First-principles data

2H-WS2 [P63/mmc], +2.4% shear strain between [0001] and [11-20] / LDA (VWN) / calculated minimum direct band gap: 1.745 eV; vs experiment: unstrained WS2 (P63/mmc): smallest direct gap 2.0 eV (300 K, A exciton transition energy, exciton binding not added)
NiInSn [No. 46] / DFT (PBEsol) / lowest zone-center optical phonon frequency (negative if imaginary): 95.98 cm-1
alpha-ditantalum carbide [No. 164], -0.8% biaxial strain in the (11-20) plane / hybrid DFT (HSE06) / average DOS within approximately ±0.2 eV of the Fermi level: 0.205 states/eV per atom / E_strained − E_unstrained: 2.882 meV per atom / mean in-plane normal stress in the tension-positive convention: -4.453 GPa
Ca₂PdAu [No. 71] / hybrid DFT (HSE06) / calculated band gap: 0.00 eV
Au₂CaGeSe₂Te₂ [No. 5] / DFT (PBEsol) (remark: doubtful: the cells may differ in a second way, such as a distortion that only some of them made, so their differences needn't come from the stated change) / mean atomic volume: 27.8 Å^3/atom
ZrPtSe₂Te₂ [No. 156], +1.5% uniaxial strain along [11-20], other dimensions held / HSE06+D3(BJ) / average DOS within approximately ±0.2 eV of the Fermi level: 0.160 states/eV per atom / E_strained − E_unstrained: 2.309 meV per atom / uniaxial normal stress (compression negative): 2.025 GPa
Ge₄SF₆ [No. 146] / HSE06+D3(BJ) (remark: doubtful) / direction-averaged hole mass m_h (harmonic mean): 1.351 m₀
In₄As₂NP [No. 8], at 1 GPa / PET-MAD-S 1.6 (machine-learned potential) (remark: without LO-TO splitting) / ω_max(Γ): 460 cm-1
zinc-blende GaAs [F-43m], +6.75% shear strain between [001] and [110] / hybrid DFT (HSE06) (remark: without LO-TO splitting) / ω_max(Γ): 276 cm-1; vs experiment: unstrained GaAs (F-43m): highest zone-centre phonon 267.5 cm⁻¹ (zone-centre TO phonon)
RuPtAl₂ [No. 47] / MACE-MPA-0 (machine-learned potential) / lowest zone-center optical phonon frequency (negative if imaginary): 103.2 cm-1
Cs₃Rb₂CuSb₂ [No. 166], +4.5% shear strain between [0001] and [11-20] / HISS / calculated band gap: 1.81 eV
YGa₃N₄ [No. 25], on the lattice of InGa3N4 / DD-r2SCANH / calculated band gap: 3.19 eV
Li₃Cl₂At [No. 44] / PET-MAD-S 1.6 (machine-learned potential) / ΔE_f: -1.80 eV/atom
Zn₃SSeTe [No. 44] / DFT (r2SCAN) / mass per unit volume: 5.129 g/cm3 / ⟨d_NN⟩: 2.446 Å / a-axis length: 4.062 Å / length of lattice vector b: 4.063 Å / lattice parameter c: 17.06 Å / average Zn-site bond length (4 nearest neighbors): 2.482 Å
In₂P₂S₂Te₅Se [No. 1] / SCAN+rVV10 (remark: doubtful: it includes the strain energy of another functional's geometry) / ΔE_f: -0.17 eV/atom
Pb₂Sn₂HgSe₅ [No. 8] / DFT (PBEsol) / mean atomic volume: 27.0 Å^3/atom